Q: What does hybrid DFT (HSE06) give for Li2PbF4 (lithium lead fluoride) in No. 97?
A: The calculated band gap is 5.55 eV.

Q: What does DFT (r2SCAN) give for La3B2N4 in No. 71?
A: The calculated band gap is 0.00 eV.

Task: estimate the DFT (r2SCAN) result for KGeSiH in P3m1.
Answer: calculated band gap 1.88 eV

Task: estimate the DFT (r2SCAN) result for the Rb-Au-Cd compound Rb2Au2Cd in No. 71.
Answer: calculated band gap 0.00 eV

Task: estimate the DFT (r2SCAN) result for the Sc-Pt-Al compound ScPt2Al in No. 194.
Answer: calculated band gap 0.00 eV

Task: estimate the hybrid DFT (HSE06) result for GaSbO4 in No. 14.
Answer: calculated band gap 3.16 eV

Q: What does hybrid DFT (HSE06) give for Rb2ZnH4 in Pnma?
A: The calculated band gap is 5.19 eV.

Q: What does G0W0 with spin-orbit coupling give for CaGa2AsH2 in P1?
A: The calculated band gap is 1.66 eV.

Task: estimate the hybrid DFT (HSE06) result for HgSeO2F in No. 14.
Answer: calculated band gap 4.11 eV

Task: estimate the DFT (r2SCAN) result for the Hf-Re compound HfRe2 in No. 227.
Answer: calculated band gap 0.00 eV
When HfRe2 (P63/mmc) is measured, the band gap is 0 eV (a metal, no gap).

Task: estimate the hybrid DFT (HSE06) result for Li2MgSbH in No. 123.
Answer: calculated band gap 0.00 eV

Task: estimate the hybrid DFT (HSE06) result for LiCdP in Pnma.
Answer: calculated band gap 1.08 eV
Experimentally, LiCdP (half-Heusler, F-43m) has a band gap of 1.3 eV.